AM05 predicts that PbMgSSe (No. 25) (remark: doubtful: it includes the strain energy of another functional's geometry) has a heat of formation of -0.8 eV/atom.
PET-MAD-S 1.6 (machine-learned potential) gives IrAgCuIn (No. 47) (biaxially strained by -2.25% in the (001) plane) an E_strain of 13.17 meV atom⁻¹ and a mean in-plane stress σ_∥ (positive = tensile) of -6.515 GPa.
PBE predicts that ordered Mg0.25Zn0.75O (No. 156) has a computed E_g^dir of 1.139 eV. Experimentally, Mg0.25Zn0.75O (alloy, P63mc) has a band gap of 3.83 eV (film, optical absorption).
WC gives MgCoPCl (No. 119) (remark: not the ground state) a magnetic moment per atom of 0.5 μB per atom.
PBE gives Mg2PbP2 (No. 115) a softest optical mode frequency at q = 0 (negative if unstable) of 75.20 cm^-1.
r²SCAN+rVV10 predicts that SnCdO2 (P4mm) (on the lattice of SnGeO2) has a computed E_g^dir of 1.302 eV.
PBE+U predicts that ordered Mg0.5Zn0.5TiO3 (No. 146) (+1% biaxial (0001) strain at constant perpendicular cell length) has a computed band-gap energy of 3.8 eV.
PBE gives In2GaFeTe6 (No. 187) a D(E) averaged from about 0.2 eV below to about 0.2 eV above E_F of 0.598 states/eV per atom, a spin polarization around the Fermi energy of -25.55 % and a highest spin moment of any atom of 2.108 μ_B.
PBEsol predicts that ordered Hf0.5Ti0.5N (No. 123) (7.5 GPa) has a relative volume change of -2.426 %.
SevenNet-l3i5 (machine-learned potential) gives ScPb2TaO6 (No. 123) (Pmmm prior to relaxation) a ΔE (vs. P4/mmm phase) of 0.00 meV atom⁻¹.
PBE predicts that CdHg5Se6 (No. 5) has a computed band-gap energy of 0.8 eV.
PET-OMat-S (machine-learned potential) gives HfW2TaSi4 (No. 6) (remark: without LO-TO splitting) a highest-frequency Γ mode without LO–TO splitting of 446 cm^-1.
WC predicts that NaLuS2 (R-3m) (+4.5% uniaxial strain along [1-100]) has a computed E_g^dir of 3.069 eV.
PBE predicts that rocksalt CdSe (uniaxial strain ε = +2.4% along [111]) (remark: without LO-TO splitting) has a highest-frequency Γ mode without LO–TO splitting of 79 cm^-1. Measurements on unstrained CdSe (wurtzite, P63mc) find a zone-centre TO phonon of 174 cm⁻¹ (E1, Raman).
rigid-ion Morse (force field) predicts that ordered Ge0.25Si0.75O2 (No. 65) (biaxially strained by +3% in the (001) plane) has an average volume per atom of 9 A^3/atom.
LDA gives ordered CuI0.25Cl0.75 (No. 215) a softest optical mode frequency at q = 0 (negative if unstable) of 32.65 cm^-1.
rigid-ion Morse (force field) predicts that cubic BaTiO3 (biaxially strained by +0.8% in the (001) plane) has an average volume per atom of 13 A^3/atom. Experimentally, unstrained BaTiO3 (Pm-3m) has a volume of 13.61 Å³/atom (diffraction).
PBEsol predicts that gamma-Nb4N3 (I4/mmm) (+1% biaxial strain in the (100) plane) has an average volume per atom of 12 A^3/atom.
LDA gives NiAs-type AlAs (P63/mmc) a B_0 of 93 GPa. In experiments on it, the bulk modulus is 73 GPa (NiAs type, high-pressure phase, extrapolated to zero pressure, EDXD).
HSE06@PBE predicts that MgZnSnO4 (Imma) has a computed E_g^dir of 3.339 eV.
PET-MAD-S 1.6 (machine-learned potential) gives a free-standing 2D crystal of ReMoS2Se2 (in-plane ε_xx = ε_yy = +0.5%) an E_strain of 0.521 meV atom⁻¹ and a mean in-plane stress (σ_xx + σ_yy)/2 (negative in compression) of 0.547 N/m.
optB88-vdW gives ordered AlTe0.5Se0.5 (No. 8) a hole conductivity effective mass (directional harmonic mean) of 0.398 m_0.
PBEsol predicts that LaMnCu2 (P4/mmm) (remark: not the ground state) has a magnetic moment per atom of 1.0 μB per atom.
PBEsol gives ordered Sn0.4Si0.6 (No. 12) ([001], [010] shear strain component = +1.2%) an E_strain of 0.542 meV atom⁻¹ and a τ_shear of 0.593 GPa.
PBEsol predicts that NaBiZr2O6 (No. 99) (cell parameters taken from NaBiTi2O6) (remark: doubtful: it relaxed to a cell whose proportions differ from the given one's by over 8%) has a computed band-gap energy of 3.0 eV.
BLYP predicts that VMn2Tl (No. 225) (remark: doubtful) has an average volume per atom of 17 A^3/atom.
PBEsol gives Cs2LiGaH4F2 (No. 12) (uniaxial strain ε = +1% along [001]) a softest optical mode frequency at q = 0 (negative if unstable) of 48.88 cm^-1, an orientationally averaged electronic relative permittivity ε_r,∞ of 3.188 and a directionally averaged long-wavelength refractive index of 1.786.
SevenNet-l3i5 (machine-learned potential) predicts that ordered Ba0.5Sr0.5TiO3 (No. 8) has a heat of formation of -3.1 eV/atom.
r2SCAN predicts that ZnSe (No. 156) has a calculated density of 5.273 g/cc, a ⟨d_NN⟩ of 2.453 Å, a lattice constant a of 4.004 Å, a unit-cell edge length c of 26.19 Å and a mean bond length between the Se site and its 4 nearest neighbours of 2.453 Å. When ZnSe (F-43m) is measured, the density is 5.26 g/cm³ (300 K).
PBE+D3(BJ) predicts that Ga8TeSe7 (P3m1) (-0.8% biaxial strain in the (0001) plane) has a lattice constant a of 3.789 Å, a unit-cell edge length c of 32.17 Å, a calculated density of 5.141 g/cc, a ⟨d_NN⟩ of 2.475 Å, a minimum first-shell distance around Te of 2.606 Å and a longest Te–neighbour distance in the first coordination sphere of 2.606 Å.
r²SCAN+D3(BJ) predicts that ordered Ge2.5Si0.5N4 (No. 82) has a computed band-gap energy of 2.8 eV.
PBEsol predicts that PbHfSi3O9 (No. 188) has a hole conductivity effective mass (directional harmonic mean) of 1.117 m_0.